Calculated properties

compound	symmetry	functional	remark	result	experiment
C15 ZrZn2	Fd-3m, cubic	HSE06	-	volume 17 Å³/atom	volume = 16.86 Å³/atom (diffraction)
NaCl-type CsH	-	HSE06	-	elastic constant C33 22.9 GPa; elastic constant C44 5.7 GPa; elastic constant C66 5.7 GPa	-
spinel LiTi2O4	-	r²SCAN+rVV10	-	energy of formation -3.1 eV/atom	-
Rh1 Si1	P21/c, monoclinic	r²SCAN	-	lattice constant a 4.562 Å; lattice constant b 4.565 Å; lattice constant c 5.588 Å; cell angle β 114.83 degrees	a = 4.588, b = 4.568, c = 5.535 Å (on the paper's own axes)
O21 Pb4 Se6 V2	Fdd2, orthorhombic	vdW-DF-cx	-	volume 15 Å³/atom	volume = 15.07 Å³/atom (296 K, diffraction)
alpha-As2Te3	-	r²SCAN+rVV10	-	energy of formation 0.0 eV/atom	formation enthalpy = -0.0781 eV/atom (298 K)
Au1 Se1	C2/m, monoclinic	MS2	-	lattice constant a 8.697 Å; lattice constant b 3.676 Å; lattice constant c 6.229 Å; cell angle β 105.56 degrees	a = 8.355, b = 3.663, c = 6.262 Å (X-ray diffraction, on the paper's own axes)
defect chalcopyrite CdIn2Te4	-	r²SCANh	-	lattice constant a 6.362 Å; lattice constant c 12.524 Å	a = 6.205, c = 12.401 Å (X-ray diffraction)
rocksalt LaS	-	HSE06+D3	the same as without the splitting, since it is a metal in HSE06+D3	highest phonon at Γ with LO-TO splitting 286 cm⁻¹	-
O5 Sb2	C2/c, monoclinic	r²SCAN, corrected for spin-orbit coupling	-	energy of formation -1.4 eV/atom	formation enthalpy = -971.9 kJ/mol, or -1.439 eV/atom (298 K)
Fe1 P1 S3	C2/m, monoclinic	HSEsol	-	lattice constant a 5.892 Å; lattice constant b 10.236 Å; lattice constant c 6.922 Å; cell angle β 106.48 degrees	a = 5.943, b = 10.299, c = 6.716 Å (ambient monoclinic (HP 0), 300 K, synchrotron powder XRD, on the paper's own axes)
Ba2TiO4	P21/c	PBE0	-	lattice constant a 6.161 Å; lattice constant b 7.672 Å; lattice constant c 11.864 Å; cell angle β 117.40 degrees	-